DFT results

Within GGA-PBEsol, tetragonal Ge3 Ni1 Sr1 (space group No. 107) is found to have a C33 of 142.6 GPa, a C44 of 51.23 GPa, a ν (Hill average) of 0.274, a longitudinal sound speed in the polycrystalline material of 4.728 km s⁻¹, a transverse acoustic velocity vT in polycrystalline form of 2.637 km s⁻¹ and a Debye temperature derived from elastic moduli of 330.1 K.
Zr substituting for Ti in tetragonal Au1 Ru1 Ti2 (space group No. 123) (1 in 16) was studied in HSE (remark: doubtful: the cells may differ in a second way, such as a distortion that only some of them made, so their differences needn't come from the stated change), where its substitutional energy equals -0.10 eV.
rhombohedral Ga3 Mg1 Pt3 (space group No. 148) was studied in GGA-PBEsol, where its heat of formation equals -0.66 eV atom⁻¹.
Within r²SCAN, As substituting for S (site 1 of 3) in a sheet of Hf2 Pt2 S3 Se5 (1 in 9) is found to have a theoretical max. energy gap near EF of 0.724 eV and a theoretical E_LUMO − E_HOMO of 0.724 eV.
Within r²SCAN-L, the (100) tetragonal Al2 Ni2 Sc1 surface (space group No. 129) (7.6 Å film) is found to have an electronic density of states near the Fermi level (within about 0.2 eV) of 0.562 states/eV per atom.
Within r²SCAN+SOC, the (010) orthorhombic Ca1 Pt1 Si1 surface (space group No. 62) (4.3 Å film) is found to have an electronic density of states near the Fermi level (within about 0.2 eV) of 0.545 states/eV per atom.
the (110) antifluorite rubidium(I) oxide surface (space group No. 225) (19.0 Å film) was studied in LDA, where its EA equals 0.61 eV.
The (010) surface of Al2AsSb (space group R-3m) (7.6 Å film) was studied in GGA-PBEsol, where its average nearest-neighbour interatomic distance equals 2.572 Å, its z_max − z_min of the slab's atomic positions equals 6.035 Å and its shortest nearest-neighbor distance equals 2.508 Å.
monoclinic Ba1 Li1 Se3 Y1 (space group No. 11) was studied in RS-DDH, where its theoretical VBM–CBM gap equals 2.37 eV.
MoWVSnS8 (space group Cm) was studied in LDA, where its theoretical VBM–CBM gap equals 0.00 eV.
The (10-10) surface of Mn3Ni (space group P63/mmc) (4.3 Å film) was studied in LDA, where its work function φ equals 4.87 eV.
Within DD-PBE0, Be substituting for In in InGaO3 II (1 in 6) is found to have a theoretical max. energy gap near EF of 2.617 eV, a theoretical E_LUMO − E_HOMO of 0.904 eV, a total spin magnetic moment of the cell of 1 μB and a largest local magnetic moment (spin contribution) of 0.352 μB. When undoped InGaO3 (β-Ga2O3 type, C2/m) is measured, the band gap is 3.3 eV (approximate).
Within DD-PBE0, monoclinic Cd3 Li1 O4 Rb1 (space group No. 8) is found to have a theoretical max. energy gap near EF of 2.604 eV and a theoretical E_LUMO − E_HOMO of 2.604 eV.
CoAgAl2 (space group I-4m2) was studied in HSE, where its electronic density of states near the Fermi level (within about 0.2 eV) equals 0.238 states/eV per atom and its average vF equals 7.850 10⁵ m/s.
orthorhombic Ag1 Cu6 (space group No. 71) was studied in PET-OMat-S (machine-learned potential) (remark: without LO-TO splitting), where its highest phonon wavenumber at q = 0 (without LO–TO splitting) equals 233 1/cm.
BiSeO3Cl (space group P212121) was studied in r²SCAN, where its unit-cell edge length a equals 6.537 Å, its unit-cell edge length b equals 7.999 Å and its c equals 8.649 Å. Experimentally, it has a = 6.353, b = 7.978, c = 8.651 Å (single crystal, 295 K, single-crystal X-ray diffraction, on the paper's own axes).
Ru substituting for Y (17-fold site) in tetragonal Si3 Y1 (space group No. 139) (1 in 8) was studied in OFR2, where its electronic density of states near the Fermi level (within about 0.4 eV) equals 0.358 states/eV per atom.
A neutral vacancy on the Ti sublattice (site 3 of 4) in orthorhombic Bi1 In1 Ti6 (space group No. 38) (32-atom cell) was studied in r²SCAN+SOC, where its electronic density of states near the Fermi level (within about 0.4 eV) equals 1.176 states/eV per atom.
HfMn2Ga5 (space group C2/m) was studied in r²SCAN+rVV10, where its electronic density of states near the Fermi level (within about 0.4 eV) equals 0.343 states/eV per atom, its spin polarisation of the electronic states near the Fermi level equals -14.62 % and its largest local magnetic moment (spin contribution) equals 3.272 μB.
the (100) monoclinic O3 Sr1 Tc1 surface (space group No. 12) (12.2 Å film) was studied in HISS, where its theoretical minimum direct band gap equals 2.222 eV.
Within HSE, TiW2Al9 (space group Fmmm) is found to have a theoretical VBM–CBM gap of 0.00 eV.
A neutral vacancy on the Ag sublattice in monoclinic Ag1 La2 Ni1 (space group No. 11) (32-atom cell) was studied in HSE, where its electronic density of states near the Fermi level (within about 0.4 eV) equals 0.722 states/eV per atom.
Within rMS-RPBEl, the (010) orthorhombic Np1 Pt1 surface (space group No. 63) (5.1 Å film) is found to have a theoretical VBM–CBM gap of 0.00 eV.
A neutral vacancy on the Al sublattice (site 5 of 6) in trigonal Al6 As3 P2 Sb1 (space group No. 156) (48-atom cell) was studied in GGA-PBEsol (remark: doubtful: the moment doesn't fit the electron count, so bands are partly filled on this k-mesh), where its theoretical max. energy gap near EF equals 0.405 eV and its theoretical E_LUMO − E_HOMO equals 0.000 eV.